DFT results

Crystal, Space group, System, observed, Functional, Remark, Result
Zn2SiGeN4, Pc, -, -, PBEsol, -, shortest Zn nearest-neighbour distance 2.012 Å; distance from Zn to its farthest first-shell neighbor 2.050 Å
In2GeSiO7, C2/m, "C2/m ordered phase, 100% dissimilar pairs", -, r²SCAN, -, energy per atom referenced to the Cm atomic arrangement 0.560 meV per atom
Pt2Mn3Re3, P-6m2, -, -, revPBE, doubtful: it includes the strain energy of another functional's geometry, formation energy -0.1 eV atom⁻¹
Pb3ZrTi2O9, Pmm2, -, -, revTPSS, doubtful: it includes the strain energy of another functional's geometry, formation energy -2.4 eV atom⁻¹
NbTaO5, Pm, -, -, PBEsol, -, formation energy -2.8 eV atom⁻¹
Fe2SeTe, Pmmn, uniaxial strain ∥ [001]: -0.8%, -, PBEsol, -, V/N 16 Å3/atom
Zn3CdS4, P-43m, -, -, MACE-MPA-0 (machine-learned potential), -, formation energy -0.8 eV atom⁻¹
Ir2AgCuAl12, P3m1, at 10 GPa, -, PET-MAD-S 1.6 (machine-learned potential), -, V/N 15 Å3/atom
Mo2Rh3, P-3m1, at 15 GPa, -, PBEsol, -, density of states N(E) averaged over approximately EF ± 0.2 eV 1.236 states/eV per atom
SnMoS4, P2/m, -, -, r2SCAN+rVV10, without LO-TO splitting, ω_max(Γ) 347 cm-1
MgInSe2I, P2/m, -, -, PBE+D3(BJ), -, V/N 29 Å3/atom
MnFeNi2, Pmmm, -3.6% biaxial strain in the (001) plane, -, MEAM (force field), -, V/N 11 Å3/atom
AlB2P2Sb, P3m1, -, -, HSE06@PBE, -, theoretical band gap 1.1 eV
Sn5CdO6, Pm, -, -, LDA, doubtful: it includes the strain energy of another functional's geometry, formation energy -1.3 eV atom⁻¹
Mn2Hf, P6_3/mmc, -, volume = 14.79 Å³/atom (diffraction), MACE-MPA-0 (machine-learned potential), -, V/N 14 Å3/atom
silica, P6_222, (10-10) plane strained biaxially by +3%, "unstrained SiO2 (amorphous, fused silica): band gap = 8.9 eV", HSE06@PBE, -, theoretical band gap 7.1 eV